Calculated properties

Ge3Si [P-4m2]
functional: PET-OMat-S (machine-learned potential)
ΔEf: 0.02 eV/atom

zinc-blende gallium(III) antimonide
functional: r²SCAN
polycrystalline shear modulus in the Voigt-Reuss-Hill approximation: 33.99 GPa
E_Hill: 84.17 GPa
elastic modulus C11: 86.51 GPa
elastic modulus C12: 37.09 GPa
elastic modulus C44: 42.08 GPa
measured: shear modulus 34 GPa (polycrystal, 298 K), Young's modulus 88 GPa (zincblende, isotropic polycrystal average), C11 88.4 GPa (cubic, single crystal), C12 40.26 GPa (zincblende, 298 K), C44 43.16 GPa (298 K, ultrasonic wave velocities)

FeNiF5 [C2/c, #15]
functional: PBE+U
ΔEf: -2.46 eV/atom

ordered CuIn0.5Al0.5O2 [P-3m1, #164]
functional: r²SCAN
softest optical mode frequency at q = 0 (negative if unstable): 52.36 cm-1

cubic titanium disulphide, under an applied pressure of 4 GPa
functional: GFN1-xTB (tight binding)
remark: without LO-TO splitting
ω_max(Γ): 366 cm-1

AlGaScN3 [P3m1, #156]
functional: PBEsol
mh* (harmonic average over directions): 0.677 mₑ
polycrystalline shear modulus in the Voigt-Reuss-Hill approximation: 142.6 GPa
E_Hill: 354.9 GPa
elastic modulus C11: 469.3 GPa
elastic modulus C12: 131.7 GPa

Ga3P2As [P3m1]
functional: r²SCAN
remark: doubtful: it includes the strain energy of another functional's geometry
ΔEf: -0.48 eV/atom

ordered ZnSe0.6Te0.4 [Imm2, #44], +1% uniaxial strain parallel to [001]
functional: PBE+D3(BJ)
mean atomic volume: 25.1 Å³ per atom

In2SrSe4 [Cccm, #66]
functional: rSCAN
mean atomic volume: 29.8 Å³ per atom

AuLi2P [Cmcm, #63]
functional: PET-OMAD-S (machine-learned potential)
ΔEf: -0.58 eV/atom

PtCuMo6 [Pm-3, #200]
functional: PBE
density of electronic states g(E) within roughly 0.2 eV on either side of the Fermi level: 0.840 states/eV per atom

ordered Cd0.25Zn0.25Hg0.5Te [P-42m, #111], +2% uniaxial strain parallel to [001]
functional: PBEsol
total energy per atom referenced to zero strain: 1.066 meV/atom
uniaxial stress (tension positive): 0.567 GPa

stibiocolumbite (SbNbO4), -1% isotropic strain within the (001) plane
functional: MACE-MPA-0 (machine-learned potential)
total energy per atom referenced to zero strain: 1.192 meV/atom
⟨σ∥⟩ (tension positive): -1.333 GPa

Pt6FeMn [P4/mmm, #123]
functional: PET-OMat-S (machine-learned potential)
B0: 194 GPa

PdSeS [Pca21], +1% biaxial strain in the (001) plane
functional: rev-vdW-DF2
mean atomic volume: 20.1 Å³ per atom

AgNbO3 (silver metaniobate) [C2/m, #12]
functional: PET-OMat-S+D3(BJ) (machine-learned potential)
softest optical mode frequency at q = 0 (negative if unstable): -79.54 cm-1